Task: estimate the r²SCAN result for hexagonal Ir3CeB2 (space group P6/mmm).
Answer: theoretical density 15.04 g/cc, atomization energy per atom 7.04 eV atom⁻¹ and electronic density of states at the Fermi level N(EF) 0.36 per eV per atom

Task: estimate the r²SCAN result for orthorhombic GaCo2Y2 (space group Immm).
Answer: enthalpy of formation -0.32 eV atom⁻¹

Task: estimate the r²SCAN result for rhombohedral RbTaB2O6 (space group R-3).
Answer: net magnetization 0.00 Bohr magnetons per atom

Task: estimate the r²SCAN result for triclinic Ga4Rb2O7 (space group P-1).
Answer: mean atomic volume 16.1 A^3/atom

Task: estimate the r2SCAN+U result for CaMoO3 (space group P21/c).
Answer: bulk modulus K 181 GPa

Task: estimate the HSE result for triclinic AlInSi2Se6 (space group P1).
Answer: calculated lowest direct bandgap 3.27 eV

Task: estimate the r2SCAN+rVV10 result for hexagonal PtK2S2 (space group P-62m).
Answer: net magnetization 0.00 Bohr magnetons per atom

Q: What does GGA-PBE give for tetragonal Mo5SiP2 (space group I4/mcm)?
A: The enthalpy of formation is -0.39 eV atom⁻¹.

Q: What does r²SCAN give for cubic Rh3Mo (space group Pm-3m)?
A: The net magnetization is 0.00 Bohr magnetons per atom.

Task: estimate the r2SCAN+D4 result for tetragonal Hg2BrCl (space group I4mm).
Answer: enthalpy of formation -0.62 eV atom⁻¹

Task: estimate the r²SCAN result for tetragonal Ta5Ge4 (space group I4/m).
Answer: mean atomic volume 18.7 A^3/atom

Task: estimate the HSE result for orthorhombic Be2LiBO4 (space group Pmn21).
Answer: calculated band gap Eg 9.72 eV

Q: What does PBE against the same structure give for tetragonal Zr2N2Te (space group I4/mmm) (compare: structure)?
A: The PBE energy relative to the lower-energy structure reported in the trial is 75 meV/atom.

Q: What does HSE give for orthorhombic-I ZrO2?
A: The calculated band gap Eg is 5.41 eV.
As measured, ZrO2 (P21/c) has a band gap of 5.5 eV.

Task: estimate the r²SCAN result for triclinic CaF2·5H2O (space group P1).
Answer: mean atomic volume 9.0 A^3/atom

Task: estimate the r2SCAN+rVV10 result for tetragonal Hg3Cs2Te4 (space group P42/mbc).
Answer: mean atomic volume 39.7 A^3/atom

Task: estimate the an optimally tuned hybrid (PBE-based) result for tetragonal Na3SbS4 (space group P-421c).
Answer: tuned percentage of short-range HF exchange 31.9 % and spread of the Wannier function used for tuning 1.94 Å²

Task: estimate the GGA-PBE result for LaPS (space group Imm2).
Answer: mean atomic volume 22.9 A^3/atom

Q: What does HSE give for monoclinic TaHfLuO6 (space group C2/c)?
A: The net magnetization is 0.00 Bohr magnetons per atom.

Task: estimate the r²SCAN result for trigonal TiUCs2Se6 (space group P-3m1).
Answer: mean atomic volume 33.3 A^3/atom

Task: estimate the linear response in PBEsol result for rock-salt TiN (space group Fm-3m).
Answer: electron-phonon coupling strength 0.66

Q: What does r2SCAN+U give for orthorhombic Fe2Mg2O5 (space group Cmcm)?
A: The enthalpy of formation is -2.24 eV atom⁻¹.

Task: estimate the r2SCAN+D4 result for orthorhombic SbBrCl4 (space group Pmmn).
Answer: calculated lowest direct bandgap 2.00 eV

Q: What does r²SCAN give for Li6NiN3 (space group P2)?
A: The enthalpy of formation is -0.31 eV atom⁻¹.